Computed values

Compound & Space group & System & Theory & Remark & Computed band gap [eV] & measured \\
\hline
CdO$_{3}$Ti & Pm-3m & on the lattice of CdZrO3 & PBEsol & - & 0.00 & unstrained CdO3Ti (Pnma): band gap = 2.8 eV (powder, diffuse reflectance) \\
ordered Sn$_{0.25}$Si$_{0.75}$O$_{2}$ & C2/m & - & HSEsol & - & 4.93 & - \\
Hg & P6$_{3}$/mmc & - & HSE06 & - & 0.00 & Hg (solid): band gap = 0 eV (a metal, no gap) \\
Li$_{3}$N & P6/mmm & +0.5% uniaxial strain along [0001] & GW (G₀W₀@PBEsol) & doubtful: the differences between the cells may be largely numerical noise or rounding & 1.85 & unstrained Li3N (P6/mmm): band gap = 2.2 eV (300 K) \\
ordered Mg$_{0.5}$Zn$_{0.5}$Se & R-3m & - & HSE06@PBE & - & 1.09 & - \\
Ba$_{3}$O$_{9}$SrTa$_{2}$ & P6$_{3}$/mmc & - & PBE & - & 3.97 & - \\
Pb2HgSTe2 & P3m1 & - & PBE & - & 0.65 & - \\
Si$_{2}$TaTi & Pm & - & PBEsol & - & 0.00 & - \\
CuI & P3m1 & +2% biaxial strain in the (0001) plane, other dimensions held & GLLB-SC & - & 3.22 & unstrained CuI (F-43m): band gap = 3.1 eV (approximate value) \\
ordered Ba$_{0.5}$Sr$_{0.5}$TiO$_{3}$ & Fm-3m & - & B3LYP & - & 3.62 & Ba0.5Sr0.5TiO3 (alloy, Pm-3m): optical gap = 3.2 eV (film, spin-coated at 8000 rpm on Si(100), annealed 850 C, reflectance Tauc plot) \\
H$_{2}$NNa & I-4 & at 2 GPa & HSE06@PBE & - & 3.63 & - \\
Br$_{2}$IK$_{3}$ & P-6m2 & on the lattice of Tl3Br2I & HSE06@PBE & - & 4.49 & - \\
AlGa$_{2}$Sb$_{3}$ & I-4m2 & - & PBE0@PBE & - & 1.57 & - \\
tetragonal O$_{3}$PbTi & - & at 8 GPa & PBE0 & - & 3.43 & - \\
ordered Ga$_{0.5}$Al$_{0.5}$N & P3m1 & - & GW (G₀W₀@PBE) & - & 4.05 & - \\
hexagonal GaN & - & +0.8% biaxial strain in the (11-20) plane & PBE0@PBE & - & 3.70 & unstrained GaN (P63mc): band gap = 3.5 eV (bulk) \\